RuCo₃NiSi₁₀ in Cm, -1% uniaxial strain along [010] by GGA-PBEsol -> electronic density of states near the Fermi level (within about 0.4 eV) 0.349 states/eV per atom, strain energy 0.633 meV atom⁻¹, uniaxial tensile stress (negative in compression) -1.565 GPa
VSnSe₃S, isolated sheet, +1.6% biaxial strain in its plane by RPBE (remark: doubtful) -> electronic density of states near the Fermi level (within about 0.2 eV) 0.423 states/eV per atom, spin polarization near the Fermi level 52.30 %
BaSrCd4As4 in P-3m1, at 1 GPa by GGA-PBE -> computed minimum vertical band gap 0.206 eV
Ga₃As₂Sb in Imm2, -2% biaxial strain in the (100) plane by MACE-MPA-0+D3(BJ) (machine-learned potential) (remark: without LO-TO splitting) -> top zone-centre optical mode 268 1/cm
ZrSi₅N₈ in R3̄m by r2SCAN meta-GGA -> average electron effective mass 0.51 m_e
Bi₄O₄SeTe in C2/m, +3% uniaxial strain along [001] by GGA-PBE -> lattice parameter a 13.16 Å, length of lattice vector b 3.932 Å, c-axis length 8.190 Å, density 9.087 g/cc, mean distance to the closest neighbouring atom 2.550 Å, shortest O nearest-neighbour distance 2.337 Å
wurtzite zinc selenide in P6₃mc by rVV10 -> ΔE_f -0.7 eV/atom [expt.: ZnSe (F-43m): formation enthalpy = -160 kJ/mol (298 K, thermochemical tables)]
ordered Y₃Sc₀.₅Al₀.₅N₄ in R3̄m by PET-OMAD-S (machine-learned potential) -> V/N 13 Å3/atom
Fe₃Co₂Mn in P4/mmm, on the lattice of Fe3Co2Pt by RPBE -> magnetic moment 2.4 μ_B/atom
PbSnO3 in R32 by GGA-PBE -> computed minimum vertical band gap 1.426 eV [expt.: PbSnO3 (Fd-3m): band gap = 2.8 eV (powder, UV-vis diffuse reflectance)]
NiB (nickel monoboride) in Cmcm, -1.5% uniaxial strain along [001] by WC -> electronic density of states near the Fermi level (within about 0.2 eV) 0.280 states/eV per atom, ⟨v_F⟩ 4.728 10⁵ m/s
In3AlP3As in P3m1, +1.5% uniaxial strain along [0001] by r2SCAN meta-GGA -> V/N 25 Å3/atom
KCoPbO₄ in Pnma by PBE+U -> V/N 18 Å3/atom
InAl₂N₃ in Cmc2₁ by PET-OMat-S (machine-learned potential) -> B_0 165 GPa
ordered W₀.₂₅Mo₀.₇₅Te₂ in Imm2, -2.25% uniaxial strain along [100] by rev-vdW-DF2 -> computed energy band gap 0.7 eV
PbSnSSe in Pmm2, +3% shear strain between [010] and [100] by r2SCAN meta-GGA -> strain energy 1.263 meV atom⁻¹, shearing stress (τ) 0.489 GPa
Ru5GeSi2 in P2/m by GGA-PBE -> V/N 13 Å3/atom
NbWS2Te2, sheet, +0.5% biaxial strain in its plane by MS2 (remark: doubtful) -> vacuum work function 5.0 eV
rock-salt strontium oxide in Fm3̄m, at 2 GPa by GGA-PBEsol -> computed energy band gap 3.2 eV [expt.: SrO (rocksalt, Fm-3m) at ambient pressure: band gap = 6.1 eV (powder, O K-edge XES and XAS)]
HfC in Fm-3m, on the lattice of TaC by optB88-vdW (remark: without LO-TO splitting) -> top zone-centre optical mode 512 1/cm
CoAuAgPb in R3̄m, at 5 GPa by PET-OMat-S (machine-learned potential) -> V/N 18 Å3/atom
CsBr (cesium bromide) in P6₃/mmc by GGA-PBEsol -> density 3.060 g/cc, mean distance to the closest neighbouring atom 3.527 Å, lattice parameter a 6.109 Å, c-axis length 7.146 Å, minimum distance from Cs to any other atom 3.527 Å [expt.: CsBr (CsCl structure, Pm-3m): density = 4.456 g/cm³]
HfNiSi₄ in P2/c by DFT-LDA -> electronic density of states near the Fermi level (within about 0.4 eV) 0.320 states/eV per atom
Ti3Al3C5 in P63/mmc, -1% biaxial strain in the (0001) plane by r2SCAN meta-GGA -> V/N 10 Å3/atom
BeSiN₂ (beryllium silicon nitride) in P6̄m2 by rev-vdW-DF2 -> electronic density of states near the Fermi level (within about 0.2 eV) 0.102 states/eV per atom
CaF2-type nickel disilicide, at 12 GPa by PET-MAD-S 1.6 (machine-learned potential) -> V/N 12 Å3/atom [expt.: NiSi2 (Fm-3m) at ambient pressure: volume = 13.17 Å³/atom (diffraction)]
ordered Hf₀.₅Zr₀.₅C in R3̄m, +2.25% shear strain between [1-100] and [11-20] by GGA-PBE -> electronic density of states near the Fermi level (within about 0.2 eV) 0.148 states/eV per atom, strain energy 3.557 meV atom⁻¹, shearing stress (τ) 3.917 GPa
Cd4ZnTe5 in Cm, -1% biaxial strain in the (001) plane by GGA-PBEsol -> distance from Zn to its farthest first-shell neighbor 2.656 Å, strain perpendicular to the (001) plane 1.117 %
ordered Ta₀.₅Nb₀.₅As₀.₅P₀.₅ in Imm2 by r2SCAN meta-GGA -> V/N 17 Å3/atom
TiAl (titanium aluminide) in P6̄m2 by DFT-LDA -> electronic density of states near the Fermi level (within about 0.2 eV) 1.173 states/eV per atom, ⟨v_F⟩ 3.064 10⁵ m/s, highest spin moment of any atom 0.000 Bohr magnetons
GaAlNBi in Pmm2 by GGA-PBE -> ⟨v_F⟩ 7.032 10⁵ m/s
ReAg in Cmmm by GGA-PBE -> electronic density of states near the Fermi level (within about 0.2 eV) 0.775 states/eV per atom, ⟨v_F⟩ 5.701 10⁵ m/s